We ran vdW-DF-cx on AgSbCl4 (space group C2/m, #12) (+2% equibiaxial strain in (100)) and found that its volume per atom is 27.4 Å³ per atom.
We ran PBE on FeCo2NiB4 (space group Pm) (-1.5% biaxial strain in the (100) plane) and found that its volume per atom is 7.7 Å³ per atom.
We ran LDA on MoVS3Se (space group P3m1, #156) and found that its volume per atom is 17.2 Å³ per atom.
When unstrained In2CdO4 (Fd-3m) is measured, the volume is 13.75 Å³/atom (diffraction). We ran PBE on spinel In2CdO4 (+1.6% equibiaxial strain in (001)) and found that its volume per atom is 14.7 Å³ per atom.
When ZrNbCN (space group P4mm) (+1.5% uniaxial strain along [001]) is calculated with r2SCAN, the volume per atom is 11.9 Å³ per atom.
In the lab, unstrained Cr3Si (Pm-3n) shows a volume of 11.81 Å³/atom (diffraction). When A15 Cr3Si (-2.4% equibiaxial strain in (111)) is calculated with PET-OMAD-S (machine-learned potential), the volume per atom is 10.8 Å³ per atom.
When Cu2ZnGeTe4 (space group I-42m) is calculated with PET-OMat-S (machine-learned potential), the volume per atom is 28.0 Å³ per atom.
We ran LDA on GeSi3O8 (space group C2/m, #12) (ε_[001] = +2%, uniaxial) and found that its volume per atom is 8.1 Å³ per atom.
In experiments on V2Zr (Fd-3m), the volume is 17.15 Å³/atom (diffraction). When cubic Laves phase V2Zr is calculated with PBE, the volume per atom is 16.6 Å³ per atom.
When unstrained IrLaSi3 (I4mm) is measured, the volume is 17.99 Å³/atom (diffraction). We ran MACE-MPA-0 (machine-learned potential) on IrLaSi3 (space group I4mm, #107) (-1.5% equibiaxial strain in (110)) and found that its volume per atom is 18.1 Å³ per atom.
We ran GFN1-xTB (tight binding) on Al3PAs2 (space group P63mc, #186) and found that its volume per atom is 21.5 Å³ per atom.
Measurements on unstrained Ni3Fe (Pm-3m) find a volume of 11.14 Å³/atom (diffraction). We ran PBEsol on awaruite (Ni3Fe) (ε_[001] = +1.5%, uniaxial) and found that its volume per atom is 10.7 Å³ per atom.
Experimentally, unstrained CoSe (P63/mmc) has a volume of 15.12 Å³/atom (diffraction). When CoSe (space group P63/mmc, #194) (ε_[0001] = -2.4%, uniaxial) is calculated with r2SCAN, the volume per atom is 14.3 Å³ per atom.
We ran LDA on NaBSe2 (space group P3m1, #156) and found that its volume per atom is 20.0 Å³ per atom.
We ran r2SCAN on spinel Ni2CoS4 (under an applied pressure of 8 GPa) and found that its volume per atom is 13.7 Å³ per atom.
When InAuSb2 (space group P3m1) is calculated with PBEsol, the volume per atom is 30.8 Å³ per atom.